Simulation summary

Formula & Symmetry & Method & E$_g$^dir (evGW₀) [eV] & lab value \\
\hline
Al$_2$CaC$_2$ & P-3m1 & evGW0 from r²SCAN & 3.08 & - \\
SnPbPt$_2$Ti$_2$ & P-4m2 & evGW0 from r²SCAN & 0.98 & - \\
GaTe (gallium monotelluride) & R3m & evGW0 from r²SCAN & 1.84 & GaTe (P63/mmc): smallest direct gap = 1.45 eV (film, optical transmission) \\
GaAgY$_2$O$_5$ & P31m & evGW0 from r²SCAN & 4.46 & - \\
N$_2$O$_3$ (nitrogen sesquioxide) & P-42$_1$m & evGW0 from r²SCAN & 7.64 & - \\
CdCs$_6$Cl$_8$ & Fm-3m & evGW0 from r²SCAN & 7.35 & - \\
Nb$_3$SrF$_9$ & P-1 & evGW0 from r²SCAN & 3.45 & - \\
thallium indium sulfide-III & P6$_3$/mmc & evGW0 from r²SCAN & 2.25 & TlInS2 (layered, C2/c): smallest direct gap = 2.58 eV (10 K, absorption and reflection spectroscopy) \\
AlLiSi$_2$As$_4$ & I-4 & evGW0 from r²SCAN & 2.10 & - \\
SO$_2$ (sulfur(IV) oxide) & Aea2 & evGW0 from r²SCAN & 7.66 & - \\
B$_2$O$_3$ (boric oxide) & C2/c & evGW0 from r²SCAN & 9.97 & - \\
SrCaS2 & P4/mmm & evGW0 from r²SCAN & 4.67 & - \\
Ta$_4$IrIn$_3$Bi$_8$O$_{28}$ & P1 & evGW0 from r²SCAN & 2.61 & - \\
Cd$_3$HgTe$_4$ & P-43m & evGW0 from r²SCAN & 1.29 & Cd0.75Hg0.25Te (alloy, F-43m): optical gap = 1.03 eV (film, electrodeposited, annealed at 300 C, optical absorption) \\
Ga$_6$AgBr$_6$Cl$_5$ & P1 & evGW0 from r²SCAN & 3.93 & - \\
Al$_4$ScRbCTeSe$_5$ & Cm & evGW0 from r²SCAN & 2.91 & - \\
VNbO$_5$ & Pnma & evGW0 from r²SCAN & 3.88 & - \\
Al$_4$SiC$_4$ & P6$_3$mc & evGW0 from r²SCAN & 3.01 & smallest direct gap = 3.2 eV (hexagonal wurtzite-type Al4SiC4, phase modulated spectroscopic ellipsometry) \\
M-type yttrium orthotantalate & - & evGW0 from r²SCAN & 6.78 & band gap = 5.0 eV (transmittance) \\